Calculated properties

When orthorhombic Nb2 Ta1 V1 W2 (Cmmm, #65) is calculated with PET-OMAD-S (machine-learned potential) (remark: without LO-TO splitting), the top zone-centre optical mode is 217 cm^-1.

We ran DFT (LDA) on orthorhombic C1 N2 Nb1 W2 (Imm2, #44) (on the lattice of Ta2NbCN2) and found that its mean density of states in a window of roughly ±0.4 eV centred on E_F is 0.386 states/eV per atom.

We ran PET-MAD-S 1.6 (machine-learned potential) on rhombohedral Bi3 K1 Mg4 (R-3m, #166) and found that its formation energy from the elements is -0.48 eV per atom.

When chalcopyrite MgSiN2 (I-42d) is calculated with DFT (r2SCAN) (remark: without LO-TO splitting), the top zone-centre optical mode is 887 cm^-1. Experiment gives MgSiN2 (wurtzite-derived orthorhombic, Pna21) a highest zone-centre phonon of 1026 cm⁻¹ (powder, Raman).

We ran PET-OMAD-S (machine-learned potential) on tetragonal Al1 Au1 Pd2 (P4/mmm, #123) and found that its C44 is 72.50 GPa, its ν (Hill average) is 0.373, its v_L (polycrystal) is 4.335 km s⁻¹, its polycrystalline transverse sound velocity is 1.950 km s⁻¹ and its Θ_D (elastic) is 266.8 K.

We ran PET-OMat-S (machine-learned potential) on Ta2Ni (I4/mmm) and found that its formation energy from the elements is -0.11 eV per atom.

We ran SevenNet-0 (machine-learned potential) on tetragonal ordered Ba0.5Sr0.5GaSn (P4mm, #99) and found that its bulk modulus B is 33 GPa.

When CaMg2S3 (P-3m1) is calculated with DFT-PBEsol, the bulk modulus B is 72 GPa.